zinc blende indium antimonide (110) surface [F-43m, No. 216], film thickness 11.6 Å
functional: DFT (r2SCAN)
ionization energy: 4.74 eV
observed: ionisation energy = 4.77 eV (single crystal, (110) face, photoelectric threshold)

GaAlPSb [P3m1], (11-20) surface, 8.2 Å film
functional: hybrid DFT (HSE06)
ionization energy: 5.44 eV

monoclinic Bi2Sb2SeTe5 (010) surface [Cm, No. 8], film thickness 8.6 Å
functional: DFT (r2SCAN)
ionization energy: 4.94 eV

BN [P-6m2], sheet, 3 layers
functional: r2SCAN+rVV10
ionization energy: 6.02 eV

orthorhombic ordered CdS0.2Se0.8 (100) surface [Imm2, No. 44], film thickness 4.3 Å
functional: DFT-PBE
ionization energy: 5.81 eV

SnSiO4 [I-4], (100) surface, 7.9 Å film
functional: PBE+D3(BJ)
ionization energy: 8.51 eV

wurtzite zinc oxide (10-10) surface [P6_3mc, No. 186], film thickness 5.6 Å
functional: DFT-PBEsol
ionization energy: 5.90 eV
observed: ionisation energy = 7.82 eV ((10-10) face)

tetragonal KH2N (100) surface [P4_2/ncm, No. 138], film thickness 12.4 Å
functional: DFT-PBEsol
ionization energy: 3.55 eV